DFT results

crystal; space group; system; theory; remark; result; measured
NaLi3TiS4; P-43m; -; hybrid DFT (HSE06); -; calculated smallest direct gap 4.002 eV; -
wurtzite-kesterite Cu2ZnSiS4; -; under uniaxial strain of +2% in the [100] direction; DD-RSH-CAM; -; calculated smallest direct gap 3.586 eV; unstrained Cu2ZnSiS4 (wurtz-stannite, Pmn21): smallest direct gap = 3.48 eV (single crystal, E parallel to c, extrapolated to 0 K, piezoreflectance)
monoclinic ScSeF; C2/m; +0.75% biaxial strain parallel to (001); HSE06+D3; -; mean atomic volume 18 Å³ per atom; -
wurtzite BAs; -; -; GFN1-xTB (tight binding); -; mean atomic volume 13 Å³ per atom; BAs (F-43m): volume = 13.63 Å³/atom (diffraction)
cubic Ba2SrNa; F-43m; -; AM05+SOC; doubtful; average electron speed at the Fermi level 2.380 10⁵ m/s; -
trigonal Zr6C2N; P-31m; -; MACE-MPA-0 (machine-learned potential); -; mean atomic volume 17 Å³ per atom; -
tetragonal TaNbPt4Al6; I4/mmm; -; hybrid DFT (HSE06); -; calculated VBM–CBM gap 0.0 eV; -
Rb2Mg2PSb; P4mm; -; GW (G0W0 from r2SCAN); -; calculated smallest direct gap 2.170 eV; -
orthorhombic NbSi2; Cmcm; -1.2% biaxial strain parallel to (001); hybrid DFT (HSE06); -; lowest Γ-point phonon frequency excluding acoustic modes (imaginary reported as negative) 86.94 cm^-1; -
cubic SrGeF6; Fm-3m; +1.2% biaxial strain parallel to (111); DFT (r2SCAN); without LO-TO splitting; highest Γ-point phonon frequency 658 cm^-1; -
monoclinic Cs2WO2S2; C2/c; -; hybrid DFT (HSE06); -; calculated VBM–CBM gap 3.8 eV; -
trigonal Cu3O; P-31m; 6 GPa; AM05; -; calculated VBM–CBM gap 0.0 eV; -